First-principles data

crystal & lab value & method & cell volume per atom [Å³/atom] \\
\hline
alpha-iron tetraphosphide & FeP4 (C2221): volume = 14.13 Å³/atom (diffraction) & DFT (r2SCAN) & 14.4 \\